formula & symmetry & system & observed & method & remark & result \\
\hline
Mo4S4SeTe3 & #6 & +0.5% biaxial strain in the (001) plane & - & r²SCAN+D3(BJ) & - & longest distance from Se to its first shell of neighbours 2.549 Å; strain normal to the (001) plane -0.232 % \\
MgNi2B2O6 & #58 & - & - & PBE+U & - & formation energy -2.33 eV/atom \\
HfZrGe2O8 & #21 & - & - & DFT (r2SCAN) & - & computed band gap 3.63 eV \\
intermetallic TaNbW2 & #47 & - & - & DFT (r2SCAN) & - & computed band gap 0.00 eV \\
Bi3SbTe6 & #160 & +2% biaxial strain in the (0001) plane & - & MACE-MPA-0+D3(BJ) (machine-learned potential) & - & energy relative to the unstrained cell 4.311 meV/atom; mean in-plane stress, positive in tension 1.007 GPa \\
KClF4 & #140 & - & - & r²SCAN+D3(BJ) & - & computed smallest direct gap 4.069 eV \\
PtPdGeSi & #26 & - & - & MACE-MPA-0 (machine-learned potential) & - & volume 15.8 Å³/atom \\
In2AlPAs2 & Imm2 & +4.5% shear strain between [010] and [001] & - & DFT-PBEsol & - & hole mass (harmonic mean over directions) 0.114 m_e; energy relative to the unstrained cell 6.835 meV/atom; shear stress 1.928 GPa \\
Zr2N2O & #139 & - & - & PET-MAD-S 1.6 (machine-learned potential) & - & lowest optical phonon at the zone centre (negative if imaginary) 159.5 cm⁻¹ \\
cubic Si3N4 & - & at 20 GPa & Si3N4 (P63/m) at ambient pressure: volume 10.39 Å³/atom (150 K, diffraction) & PBEsol+D3(BJ) & - & volume 7.7 Å³/atom \\
cobalt manganese phosphide (CoMnP) & #189 & - & - & MACE-MPA-0 (machine-learned potential) & - & elastic constant C44 113.1 GPa \\
CaC2-type SrC2 & - & - & - & DFT-PBE & - & computed band gap 1.69 eV \\
K3PCl6 & Fm-3m & - & - & DFT-PBEsol & without LO-TO splitting & highest zone-center phonon frequency 289 cm-1 \\
Mg2Zn2STe3 & #6 & - & - & DFT-PBEsol & - & volume 27.9 Å³/atom \\
indium aluminum phosphide (In5AlP6) & #8 & +3% uniaxial strain along [001], other dimensions held & - & DFT-PBEsol & - & hole mass (harmonic mean over directions) 0.141 m_e; energy relative to the unstrained cell 6.584 meV/atom; uniaxial stress, positive in tension 2.876 GPa \\
cadmium zinc fluoride (CdZnF4) & #65 & - & - & SevenNet-0 (machine-learned potential) & - & volume 14.1 Å³/atom \\